First-principles data

orthorhombic ordered Hf<sub>0.5</sub>Zr<sub>0.5</sub>O<sub>2</sub> [Cmmm] by PET-OMAD-S (machine-learned potential) => cell volume per atom 12.5 A^3/atom
rutile-type PdF<sub>2</sub> by PET-OMat-S (machine-learned potential) => cell volume per atom 14.4 A^3/atom; vs experimental value: volume = 13.64 Å³/atom (diffraction)
MgPb4S3Se2 [Cm], +4.5% shear strain between [001] and [010] by PET-OMAD-S (machine-learned potential) => E(ε) − E(0) 6.498 meV atom⁻¹, tangential stress 1.824 GPa
trigonal barium cadmium phosphide (BaCd<sub>2</sub>P<sub>2</sub>) [P-3m1], -1.6% biaxial strain parallel to (0001) by PBE+D3(BJ) => cell volume per atom 24.9 A^3/atom
trigonal Fe-Co-Pt compound Fe<sub>3</sub>Co<sub>2</sub>Pt [P-3m1] by EAM (force field) (remark: without LO-TO splitting) => top zone-centre optical mode 294 cm⁻¹
tetragonal CdTiO<sub>2</sub>Te [P4/mmm] by optB86b-vdW => cell volume per atom 17.6 A^3/atom
tetragonal calcium titanium manganese oxide (Ca<sub>2</sub>TiMnO<sub>6</sub>) [P4/mmm] by PBE (remark: not the ground state) => ΔH<sub>f</sub> -2.65 eV atom⁻¹
monoclinic Zn<sub>2</sub>GeSiN<sub>4</sub> [Pc], uniaxial [001] strain of -0.5% by PET-OMat-S (machine-learned potential) => cell volume per atom 11.1 A^3/atom
delta-AuSn [P6<sub>3</sub>/mmc], at 2 GPa by PBEsol => D(E) averaged from about 0.2 eV below to about 0.2 eV above E<sub>F</sub> 0.314 states/eV per atom, average electron speed at the Fermi level 11.39 10⁵ m/s, polarization-averaged intraband plasma energy 7.440 eV, ω<sub>p</sub> (basal plane) 7.663 eV, intraband plasma frequency ω<sub>p</sub> (E ∥ c) 6.972 eV, mean ρ<sub>0</sub> × λ over crystal directions 10.74 10⁻¹⁶ Ω m²
tetragonal Ni-Mn-Ga compound Ni<sub>2</sub>MnGa [I4/mmm], uniaxial [100] strain of -1.5% by MACE-MPA-0 (machine-learned potential) => cell volume per atom 12.1 A^3/atom
monoclinic lanthanum scandium lutetium oxide (La<sub>2</sub>ScLuO<sub>6</sub>) [Pm] by SevenNet-0 (machine-learned potential) => lowest ω<sub>opt</sub>(Γ) (< 0 if imaginary) 60.70 cm⁻¹
BiNbTe5 [Pm] by PET-OMat-S (machine-learned potential) => ΔH<sub>f</sub> 0.04 eV atom⁻¹
TaNb2C3 [Immm] by PET-MAD-S 1.6 (machine-learned potential) => lowest ω<sub>opt</sub>(Γ) (< 0 if imaginary) 57.10 cm⁻¹
B2 ZnEr [Pm-3m] by PBE => unit-cell edge length a 3.583 angstrom, ρ<sub>calc</sub> 8.400 g/cm3, average nearest-neighbor distance ⟨d<sub>NN</sub>⟩ 3.103 angstrom; vs experimental value: a = 3.532 Å (CsCl type, 298 K)
tetragonal tantalum oxide (Ta<sub>2</sub>O<sub>5</sub>) [I4/mmm], at 5 GPa by PBEsol => calculated energy band gap 1.73 eV; vs experimental value: Ta2O5 (phase not stated) at ambient pressure: band gap = 4.0 eV (approximate)
monoclinic ordered In<sub>0.5</sub>Ga<sub>0.5</sub>Sb [Cm] by MACE-MPA-0 (machine-learned potential) => cell volume per atom 33.0 A^3/atom